[PBE] Au5Ag (space group C2/m): cell parameter a = 15.21 angstrom, b-axis lattice constant = 2.963 angstrom, lattice constant c = 5.054 angstrom, mass density = 16.89 g/cm^3, nearest-neighbor distance averaged over all atoms = 2.920 angstrom, conventional-cell β = 109.3 degrees
[PBE] IrNiCuAl₃ (space group No. 99), Oᵢ[0] center, 24-atom simulation cell, with respect to the elemental phases: formation energy = -0.44 eV
[PET-OMat-S+D3(BJ) (machine-learned potential)] InGaSSe (space group No. 156), V_In[0] center (next to 1 Ga and 3 S), 32-atom simulation cell, with respect to the elemental phases: formation energy = 3.17 eV
[r2SCAN] NaYSeS (space group Cm): average distance between S and its 6 nearest neighbours = 2.867 angstrom, average distance between Se and its 6 nearest neighbours = 2.919 angstrom
[r2SCAN] CoNi₃Si₈ (space group No. 12), V_Si[0] center (site 1 of 4), cell size N_atoms = 36: density of electronic states g(E) within roughly 0.4 eV on either side of the Fermi level = 0.206 states/eV per atom
[HSEsol] MgSc₂S₄ (space group No. 141), Al_Sc center, sublattice concentration 1/8: calculated widest DOS gap near the Fermi level E_F = 2.596 eV, calculated energy separation between the highest filled and lowest empty states = 2.596 eV [lab value: undoped MgSc2S4 (Fd-3m): band gap 3.0 eV (powder, 300 K, optical)]
[r2SCAN+D3(BJ)] GdYSb₂ (space group No. 166) (remark: doubtful): density of electronic states g(E) within roughly 0.2 eV on either side of the Fermi level = 0.108 states/eV per atom, spin polarization near E_F = 19.08 %
[PBEsol] RbCl (space group No. 65), S_Cl center, -1.2% biaxial strain in the (110) plane, 1/16 doping: total magnetic moment per cell = 1 Bohr magnetons
[rev-vdW-DF2] C (space group No. 166): volume per atom = 9.0 Å3/atom [lab value: C (Fd-3m): volume 5.67 Å³/atom (diffraction)]
[PBE] GeSiN₂O (1 0 0) (space group No. 4), slab thickness = 9.7 Å: calculated lowest direct bandgap = 2.913 eV
[LDA] beta-RuP4 (space group P-1), (001) surface, 18.5 Å film: EA = 4.95 eV
[PBEsol] GaB₂P₃ (space group No. 156), Ge_P center (next to 1 B), sublattice concentration 1/12: cell parameter a = 3.356 angstrom, lattice constant c = 8.675 angstrom, average nearest-neighbor distance at the doped site = 2.030 angstrom, per-atom volume change ΔV/V_0 = -0.239 %
[PBEsol] TiRuO₄, thin (010)-oriented layer, ~13 Å slab cut parallel to {110} of the tetragonal parent structure, with Se occupying the outermost O sites: density of electronic states g(E) within roughly 0.2 eV on either side of the Fermi level = 0.608 states/eV per atom, spin polarization near E_F = -6.03 %, max. atomic spin moment m_s = 0.378 Bohr magnetons
[PBE] Pb₂SnS₂Se (space group No. 156): elastic tensor component C44 = 10.82 GPa, Poisson's ratio (Voigt–Reuss–Hill average) = 0.326, polycrystalline longitudinal elastic wave velocity v_l = 3.018 km/s, transverse elastic wave velocity in the polycrystal = 1.535 km/s, Debye temperature derived from elastic moduli = 170.1 K
[vdW-DF-cx] CdZnSb₄ (space group No. 22) (remark: doubtful): density of electronic states g(E) within roughly 0.2 eV on either side of the Fermi level = 0.056 states/eV per atom
[PBEsol] ZrTaC₂ (space group No. 166): calculated E_gap = 0.00 eV
[r2SCAN+rVV10] LaY₄N₅ (112̄0) (space group No. 166), slab thickness = 7.0 Å: EA = 1.71 eV
[MACE-MPA-0 (machine-learned potential)] Ge₂SnSiO₈ (space group No. 71), V_O[0] center (next to 1 Ge, 1 Si and 1 Sn), 36-atom simulation cell, with respect to the elemental phases: formation energy = 4.60 eV
[PBE] tetragonal SiS₂: calculated E_gap = 3.02 eV
[PBE] TiNbN₂ (space group No. 187): lowest optical-branch frequency at the BZ center (negative for an imaginary mode) = 190.6 cm^-1
[PW91] WMo₂S₆ (space group No. 8) (remark: doubtful: it includes the strain energy of another functional's geometry): enthalpy of formation = -0.86 eV/atom
[PET-OMat-S (machine-learned potential)] Pb₃GeSn₂ (space group No. 156): bulk elastic modulus = 31 GPa
[PBEsol] Ti2PtAu (space group P4/mmm), neutral Pt-on-Ti antisite, 32-atom cell: density of electronic states g(E) within roughly 0.4 eV on either side of the Fermi level = 1.072 states/eV per atom
[PBE] GeSi₃ (space group No. 63), P_Si center (next to 1 Ge and 3 Si), sublattice concentration 1/24 (remark: doubtful: it includes the strain energy of another functional's geometry): energy of substitution = 0.27 eV
[rSCAN] CrSi₂ (0001) (space group No. 181), slab thickness = 12.6 Å (remark: doubtful: it includes the strain energy of another functional's geometry): specific surface energy = 1.94 J/m^2
[PBE] Li₂LuIn (space group No. 225): calculated E_gap = 0.00 eV
[PET-OMat-S (machine-learned potential)] Ge₇Si₅ (space group No. 156), P_Si center (site 4 of 5), sublattice concentration 1/15: energy of substitution = 0.19 eV
[LDA] 3C-AlN (1 1 0), slab thickness = 6.2 Å: valence band maximum below the vacuum level = 6.02 eV [lab value: AlN (P63mc): ionisation energy 9.5 eV (air-exposed epitaxial film, unchanged after sputter and anneal, synchrotron ARUPS)]
[r2SCAN+D3(BJ)] Ga₂AlAs₃ (space group No. 44) (remark: doubtful: it includes the strain energy of another functional's geometry): enthalpy of formation = -0.49 eV/atom
[LDA] ZnCd3S4 (space group P-43m), neutral Cd interstitial, 32-atom cell, from the pure elements (remark: doubtful: it includes the strain energy of another functional's geometry): formation energy = 1.94 eV
[LDA] NiSb2 (space group Pnnm), (010) surface, 15.9 Å film: specific surface energy = 1.06 J/m^2
[PBEsol+D3] GaP (space group No. 119), ε_biaxial = +2.4%, strain plane (001): calculated widest DOS gap near the Fermi level E_F = 1.098 eV, calculated energy separation between the highest filled and lowest empty states = 1.098 eV [lab value: unstrained GaP (F-43m): band gap 2.35 eV]